Cu1 F16 Sb2 Xe2 (space group P21/c, #14) by HSE06 => magnitude of the largest Cu magnetic moment within atomic spheres 0.83 μ_B
Li2 Mo1 O6 Pa1 (space group P-1, #2) by HSE06 => magnitude of the largest Mo magnetic moment within atomic spheres 0.50 μ_B
C1 Ni1 O3 (space group Pna21, #33) by HSE06 => magnitude of the largest Ni magnetic moment within atomic spheres 1.72 μ_B [expt.: C1 Ni1 O3 (R-3c): ordered moment 1.9 μB (for Ni, at 4.5 K, by neutron diffraction, on a powder)]
C12H12CuN10O6 (space group P-1) by HSE06 => magnitude of the largest Cu magnetic moment within atomic spheres 0.73 μ_B
F8 Rb3 Te1 (space group I-42m, #121) by HSE06 => magnitude of the largest Te magnetic moment within atomic spheres 0.18 μ_B
As4 Ba2 Fe2 O11 (space group I4/mcm, #140) by HSE06 => magnitude of the largest Fe magnetic moment within atomic spheres 3.76 μ_B
As1 Na3 Ni3 O8 (space group P-1, #2) by HSE06 => magnitude of the largest Ni magnetic moment within atomic spheres 1.69 μ_B, magnitude of the largest O magnetic moment within atomic spheres 0.12 μ_B
Ba2YCu2F11 (space group P32) by HSE06 => magnitude of the largest Cu magnetic moment within atomic spheres 0.82 μ_B
Bi1 Mn1 O6 Ru1 (space group P42nm, #102) by HSE06 => magnitude of the largest Mn magnetic moment within atomic spheres 3.35 μ_B, magnitude of the largest Ru magnetic moment within atomic spheres 1.17 μ_B
Ca1 O6 Rh1 Y2 (space group P21/c, #14) by HSE06 => magnitude of the largest Rh magnetic moment within atomic spheres 0.59 μ_B
Ca3Mg2V3O12 (space group I41/acd) by HSE06 => magnitude of the largest V magnetic moment within atomic spheres 0.74 μ_B
Ca2 Mn1 Ni1 O6 (space group P312, #149) by HSE06 => magnitude of the largest Mn magnetic moment within atomic spheres 2.59 μ_B